{"compound": "GaPtMn", "space_group": "F-43m", "method": "r2SCAN", "formation enthalpy [eV atom⁻¹]": -0.55}
{"compound": "In5Mg2Eu", "space_group": "P4/mmm", "method": "PBE", "formation enthalpy [eV atom⁻¹]": -0.24}
{"compound": "ReAlO4", "space_group": "C2/m", "method": "r2SCAN", "formation enthalpy [eV atom⁻¹]": -2.38}
{"compound": "HBr phase III", "method": "optB86b-vdW", "formation enthalpy [eV atom⁻¹]": -0.20}
{"compound": "SbPO3F2", "space_group": "P1", "method": "r²SCAN+D4", "formation enthalpy [eV atom⁻¹]": -2.30}
{"compound": "MgMo2O4", "space_group": "Fd-3m", "method": "r²SCAN+U", "formation enthalpy [eV atom⁻¹]": -2.25}
{"compound": "FeHfNaH6", "space_group": "F-43m", "system": "spin polarisation off", "method": "PBE", "formation enthalpy [eV atom⁻¹]": -0.24}
{"compound": "CsPbO(CO3)", "space_group": "P1", "method": "r2SCAN", "formation enthalpy [eV atom⁻¹]": -1.50}
{"compound": "TiO2(B)", "method": "r2SCAN", "formation enthalpy [eV atom⁻¹]": -3.25, "experimental value": "TiO2 (tetragonal (γ)): formation enthalpy -944 kJ/mol, or -3.26 eV/atom (298 K)"}
{"compound": "Mn4CdSe5", "space_group": "I-4", "method": "r²SCAN+rVV10", "formation enthalpy [eV atom⁻¹]": -0.87}
{"compound": "CuCs2F6", "space_group": "Fm-3m", "method": "PBE", "formation enthalpy [eV atom⁻¹]": -1.99}
{"compound": "Ag3Ni2F7", "space_group": "Amm2", "method": "r²SCAN+U", "formation enthalpy [eV atom⁻¹]": -1.74}
{"compound": "La2U2O9", "space_group": "P-3m1", "method": "r²SCAN+U", "formation enthalpy [eV atom⁻¹]": -3.26}
{"compound": "Ba2SeIBr", "space_group": "P21/m", "method": "PBE", "formation enthalpy [eV atom⁻¹]": -2.02}
{"compound": "CaNaP", "space_group": "F-43m", "method": "r²SCAN+rVV10", "formation enthalpy [eV atom⁻¹]": -0.99}
{"compound": "Ag3SbS4", "space_group": "P-43m", "method": "r2SCAN", "formation enthalpy [eV atom⁻¹]": -0.16}
{"compound": "VPS3", "space_group": "C2/m", "method": "r2SCAN", "formation enthalpy [eV atom⁻¹]": -0.79}
{"compound": "TaAs2", "space_group": "C2/m", "method": "r2SCAN", "formation enthalpy [eV atom⁻¹]": -0.54}
{"compound": "Li3B5O9", "space_group": "P212121", "method": "r2SCAN", "formation enthalpy [eV atom⁻¹]": -2.52}
{"compound": "Y7As3", "space_group": "P63mc", "method": "PBE", "formation enthalpy [eV atom⁻¹]": -0.90}
{"compound": "CoFeP", "space_group": "P-62m", "method": "PBE", "formation enthalpy [eV atom⁻¹]": -0.55}
{"compound": "cubic HfSrO3", "space_group": "Pm-3m", "method": "r2SCAN", "formation enthalpy [eV atom⁻¹]": -3.61, "experimental value": "HfSrO3 (monoclinic): formation enthalpy -1783.6 kJ/mol (298 K)"}
{"compound": "UGeTe", "space_group": "P4/nmm", "method": "r2SCAN", "formation enthalpy [eV atom⁻¹]": -0.71}
{"compound": "Mg(OH)2·H2O", "space_group": "P1", "method": "r²SCAN+D3", "formation enthalpy [eV atom⁻¹]": -1.51}
{"compound": "BaNa2Se2", "space_group": "P-3m1", "method": "r²SCAN+rVV10", "formation enthalpy [eV atom⁻¹]": -1.70}
{"compound": "RbNaPtAs2", "space_group": "Pbcm", "method": "r2SCAN", "formation enthalpy [eV atom⁻¹]": -0.55}
{"compound": "NiMn2P2", "space_group": "P-4m2", "method": "r2SCAN", "formation enthalpy [eV atom⁻¹]": -0.60}
{"compound": "NiHfB", "space_group": "Pnma", "method": "r2SCAN", "formation enthalpy [eV atom⁻¹]": -0.63}
{"compound": "Ruddlesden–Popper Cs2CdCl4", "space_group": "I4/mmm", "method": "PBE", "formation enthalpy [eV atom⁻¹]": -1.69, "experimental value": "formation enthalpy -1326 kJ/mol (powder, 298.1 K, solution calorimetry)"}
{"compound": "Ni3BaO6", "space_group": "C2/m", "method": "r²SCAN+U", "formation enthalpy [eV atom⁻¹]": -1.41}
{"compound": "NbCaBaNaO5", "space_group": "P4/nmm", "method": "r2SCAN", "formation enthalpy [eV atom⁻¹]": -2.90}
{"compound": "MnMgSi2N4", "space_group": "Pc", "method": "PBE", "formation enthalpy [eV atom⁻¹]": -0.91}